Computed values

Task: estimate the vdW-DF3-opt2 result for Cd<sub>3</sub>Hg<sub>3</sub>S<sub>4</sub>Se<sub>2</sub> in P3m1, #156.
Answer: volume 26.8 Å³ per atom

Task: estimate the DFT (r2SCAN) result for ordered In<sub>0.25</sub>Al<sub>0.75</sub>As<sub>0.5</sub>Sb<sub>0.5</sub> in R3m, #160 (biaxial ε<sub>∥</sub> = -1.5%, (0001) plane) (remark: without LO-TO splitting).
Answer: highest zone-center phonon frequency 371 cm⁻¹

Task: estimate the PET-MAD-S 1.6 (machine-learned potential) result for NbPt<sub>3</sub> in Fmmm, #69.
Answer: volume 15.6 Å³ per atom
In the lab, NbPt3 (P21/m) shows a volume of 15.35 Å³/atom (diffraction).

Q: What does DFT (r2SCAN) give for Li<sub>4</sub>SrSb<sub>2</sub> in R-3m, #166?
A: The volume is 23.3 Å³ per atom.